Simulation summary

Task: estimate the GW (G0W0 from PBEsol) result for α-NaAlO2 (biaxial ε_∥ = +1.2%, (0001) plane).
Answer: calculated band gap 7.11 eV

Q: What does PET-OMat-S (machine-learned potential) give for rock-salt GeS?
A: The volume is 20.1 Å³/atom.
In experiments on GeS (Pnma), the volume is 20.48 Å³/atom (diffraction).

Q: What does DFT (PBEsol) give for Li3SbO3 (space group I-43m)?
A: The calculated smallest direct gap is 2.981 eV.

Task: estimate the GFN1-xTB (tight binding) result for BN (space group P-6m2) (biaxial ε_∥ = +1%, (0001) plane) (remark: doubtful).
Answer: electron effective mass 1.54 m_e

Q: What does rSCAN give for BaReO3 (space group P63/mmc)?
A: The density of states within about 0.2 eV of the Fermi level is 0.468 states/eV per atom.

Q: What does DFT (PBEsol) give for GaSc5N6 (space group P-6m2) (remark: without LO-TO splitting)?
A: The highest zone-center phonon is 683 cm-1.

Q: What does r2SCAN meta-GGA give for CoSO4 (space group Cmcm) (at 1.5 gigapascals)?
A: The largest spin moment on one atom is 2.571 μB.
In experiments on CoSO4 (CrVO4 type, Cmcm) at ambient pressure, the ordered moment is 3.3 μB (for Co).

Task: estimate the DFT (PBEsol) result for ordered ZnSn0.5Si0.5O3 (space group R3) (biaxial ε_∥ = +2.4%, (0001) plane).
Answer: energy relative to the unstrained cell 14.69 meV/atom and mean in-plane stress, positive in tension 9.680 GPa

Q: What does DFT-LDA give for AlB2-type YB2 (space group P6/mmm) (+0.75% uniaxial strain parallel to [1-100])?
A: The volume is 11.6 Å³/atom.
Experimentally, unstrained YB2 (P6/mmm) has a volume of 11.98 Å³/atom (diffraction).

Task: estimate the TPSS result for Sc2ZnPb (space group P4/mmm) (+1.5% uniaxial strain along [100]).
Answer: density of states within about 0.2 eV of the Fermi level 0.637 states/eV per atom and mean Fermi velocity 3.168 10⁵ m/s

Task: estimate the DFT-LDA result for ordered W0.25Mo0.75SeTe (space group Pm).
Answer: calculated smallest direct gap 0.887 eV

Q: What does HSE06 hybrid DFT give for SrZrO3 (space group P4mm)?
A: The calculated smallest direct gap is 5.374 eV.

Q: What does DFT (PBE) give for W (space group Im-3m) (-3% biaxial strain in the (001) plane)?
A: The density of states within about 0.2 eV of the Fermi level is 0.477 states/eV per atom, the mean Fermi velocity is 8.241 10⁵ m/s, the energy relative to the unstrained cell is 53.53 meV/atom and the mean in-plane stress, positive in tension is -18.61 GPa.

Task: estimate the rev-vdW-DF2 result for WMoS2Se2 (space group P3m1) (+4.5% biaxial strain in the (0001) plane) (remark: without LO-TO splitting).
Answer: highest zone-center phonon 412 cm-1

Task: estimate the r2SCAN meta-GGA result for FeCo3 (space group P-6m2).
Answer: magnetic moment 2.00 μB/atom

Q: What does DFT (PBEsol) give for NaSb (space group P21/c) (biaxial ε_∥ = -2.4%, (100) plane)?
A: The hole mass (harmonic mean over directions) is 0.810 m_e, the energy relative to the unstrained cell is 5.182 meV/atom and the mean in-plane stress, positive in tension is -1.224 GPa.